crystal; space group; experiment; functional; result
hexagonal InPtTi; P-62m; -; DFT (PBEsol); net spin moment 0.10 μB/atom
orthorhombic barium silicide (BaSi2); Cmmm; BaSi2 (P-3m1): volume = 25.20 Å³/atom (diffraction); PET-OMAD-S (machine-learned potential); mean atomic volume 24.4 Å³/atom